According to GGA-PBE, PbSi4C5 (R3m) (-2.4% biaxial strain in the (0001) plane) (remark: doubtful: the gap is so narrow that the bands may be inverted) has a hole mass (harmonic mean over directions) of 0.592 m_e. According to GGA-PBEsol, WZrC₂ (P6̄m2) (+2% biaxial strain in the (0001) plane, other dimensions held) has a mean distance to the nearest neighbour of 2.257 Å, a shortest distance from Zr to its first shell of neighbours of 2.389 Å and a longest distance from Zr to its first shell of neighbours of 2.389 Å. According to HSE06@PBE, wurtzite GaN (+3% biaxial strain in the (11-20) plane, other dimensions held) has a calculated smallest direct gap of 2.329 eV. When unstrained GaN (wurtzite, P63mc) is measured, the band gap is 3.44 eV (300 K). According to MACE-MPA-0 (machine-learned potential), InLi (Pm3̄m) has an energy relative to the Fd-3m structure of -23.98 meV/atom. According to PET-OMat-S (machine-learned potential), ZrO₂ (P4₂/nmc) (-1% uniaxial strain along [110]) has a volume of 11.5 Å³ per atom. When unstrained ZrO2 (P42/nmc) is measured, the volume is 11.16 Å³/atom (diffraction). According to GGA-PBEsol, AlScTe₂H₂ (Pmm2) (at 12 GPa) has a lattice constant a of 3.385 Å, a lattice constant b of 3.825 Å, a lattice constant c of 6.579 Å, a density of 6.416 g/cm³, a mean distance to the nearest neighbour of 2.208 Å and a shortest distance from H to its first shell of neighbours of 1.898 Å. According to r²SCAN, PbCdSeTe (Pmm2) has an electron effective mass of 0.29 electron masses. At the PET-OMAD-S (machine-learned potential) level, TaNO (C2/m) (+3% biaxial strain in the (001) plane, other dimensions held) shows an energy relative to the unstrained cell of 39.19 meV/atom and a mean in-plane stress, positive in tension of 14.56 GPa. At the mBJ level, NbYO₄ (P4̄m2) (remark: doubtful) shows an electron effective mass of 0.91 electron masses. At the r²SCAN level, pyrophanite (MnTiO3) (R-3) (remark: not the ground state) shows an electron effective mass of 2.21 electron masses. According to DFT-LDA, PbK₂GeO₄ (C2) (remark: doubtful) has a hole mass (harmonic mean over directions) of 2.328 m_e. According to GGA-PBEsol, PtGe₃Se₃Te (P4/mmm) (remark: doubtful) has a density of states within about 0.2 eV of the Fermi level of 0.251 states/eV per atom. At the GGA-PBEsol level, Nb₄C₃Al (P6₃/mmc) shows a volume of 12.7 Å³ per atom. At the GGA-PBEsol level, an isolated sheet of PbSn₃O₄ (+0.8% uniaxial strain in its plane, at right angles to a shortest lattice vector) shows a mean distance to the nearest neighbour of 2.225 Å, a height between the outermost atoms of 2.429 Å, a shortest distance from Pb to its first shell of neighbours of 2.330 Å, a longest distance from Pb to its first shell of neighbours of 2.330 Å and a transverse strain in the plane of -0.002 %. At the GGA-PBE level, ordered Zn₀.₅Hg₀.₅S (P4̄m2) shows an electron effective mass of 0.08 electron masses. According to GGA-PBE, Fe (I4/mmm) (+1.12% shear strain between [110] and [001]) has a calculated band gap of 0.00 eV. Experimentally, unstrained Fe (phase not stated) has a band gap of 0 eV (a metal, no gap). At the GGA-PBE level, GeSi3O8 (P3m1) shows a calculated band gap of 4.89 eV. According to PBE+D3(BJ), monoclinic InSe (C2/m) has a volume of 25.7 Å³ per atom. According to GGA-PBE, GaAl₅N₆ (P31m) has a hole mass (harmonic mean over directions) of 0.637 m_e, a shear modulus (Hill average) of 117.4 GPa, a Young's modulus (Hill average) of 291.9 GPa, an elastic constant C11 of 363.4 GPa and an elastic constant C12 of 124.4 GPa. At the GGA-PBE level, NiRuW₄ (R3̄m) shows a density of states within about 0.2 eV of the Fermi level of 1.001 states/eV per atom. At the GGA-PBEsol level, YIn₃Sc₄N₈ (Pm) (+0.8% biaxial strain in the (001) plane) shows a volume of 12.3 Å³ per atom. According to PBE+U, Ni₂Mg₂OF₆ (Fd3̄m) has a lattice constant a of 9.953 Å. According to BLYP, TaVNb2S10 (Cm) has a formation energy of -0.76 eV per atom. At the GGA-PBE level, AlRuBi₂O₆ (P4/mmm) (on the lattice of Bi2RuFeO6) shows a density of states within about 0.2 eV of the Fermi level of 0.405 states/eV per atom. At the SevenNet-l3i5 (machine-learned potential) level, Al₂GaInS₆ (R3) shows a lowest optical phonon at the zone centre (negative if imaginary) of 79.68 cm⁻¹. According to r²SCAN, AgBF4 (Cmcm) (on the lattice of NaBF4) (remark: doubtful) has a hole mass (harmonic mean over directions) of 7.842 m_e. At the GFN1-xTB (tight binding) level, an isolated sheet of BN shows a calculated band gap of 4.21 eV. At the RPBE level, BiInLiCl (P6̄m2) (remark: doubtful: it includes the strain energy of another functional's geometry) shows a formation energy of -0.35 eV per atom. At the GGA-PBEsol level, Al₈Fe₄Th (I4/mmm) (-0.75% uniaxial strain along [110]) shows a volume of 14.5 Å³ per atom. At the PBE+D3 level, AlGa₃In₂N₆ (Pm) shows an electron effective mass of 0.10 electron masses. According to CHGNet 0.3.0 (machine-learned potential), SnCuInAg (Pmn2₁) (+3.6% shear strain between [100] and [010]) (remark: doubtful: it relaxed to a cell whose proportions differ from the given one's by over 8%) has an energy relative to the unstrained cell of 0.312 meV/atom and a shear stress of 0.130 GPa. At the GGA-PBEsol level, orthorhombic tridymite (SiO₂) (C222₁) (-2.4% biaxial strain in the (100) plane) shows an energy relative to the unstrained cell of 5.640 meV/atom and a mean in-plane stress, positive in tension of -2.067 GPa.